Simulation summary

Q: What does DFT (PBEsol) give for a film, in (110) orientation, of SnIrHf (~9 Å thick, outermost Ir replaced by Ru)?
A: The theoretical band gap is 0.00 eV.

Task: estimate the DFT (PBEsol) result for AlGaCu in P4/nmm.
Answer: theoretical band gap 0.00 eV

Task: estimate the N12-SX result for the (11-20) surface plane of TlLaSSe in R3m (film thickness 4.3 Å).
Answer: theoretical band gap 3.28 eV

Q: What does r²SCAN+SOC give for the (11-20) surface plane of Zn2AuY3 in P-3m1 (film thickness 10.0 Å)?
A: The theoretical band gap is 0.00 eV.

Q: What does HSE06 hybrid DFT give for NbCoAs in Pnma?
A: The theoretical band gap is 0.00 eV.

Measurements on bulk B (β-rhombohedral, R-3m) find a band gap of 1.45 eV (indirect interband, 10B enriched, extrapolated to 0 K).
Q: What does HSE06 hybrid DFT give for the (10-11) surface plane of alpha-B (film thickness 4.0 Å)?
A: The theoretical band gap is 0.47 eV.

Task: estimate the HISS result for the (001) surface plane of GaIn2Sb3 in C2/m (film thickness 16.8 Å).
Answer: theoretical band gap 0.00 eV

Q: What does HSE06+D3 give for a sheet of Mg2SeI2 in R-3m (3 layers)?
A: The theoretical band gap is 3.50 eV.

As measured, bulk SnCdO3 (Pnma) has an optical gap of 3.0 eV (at an unstated temperature).
Task: estimate the DFT (PBEsol) result for the (010) surface plane of SnCdO3 in P21/m (film thickness 8.1 Å).
Answer: theoretical band gap 0.82 eV

Q: What does DFT (PBEsol) give for a (11-20) film of WMoGe2 (about 10 Å thick, with C for the outermost Ge)?
A: The theoretical band gap is 0.00 eV.

Task: estimate the HSE06 hybrid DFT result for the (100) surface plane of SnNi6Te2 in I4mm (film thickness 5.6 Å).
Answer: theoretical band gap 0.00 eV

Task: estimate the DFT (PBEsol) result for the (010) surface plane of GaZnFe4 in C2/m (film thickness 8.1 Å).
Answer: theoretical band gap 0.00 eV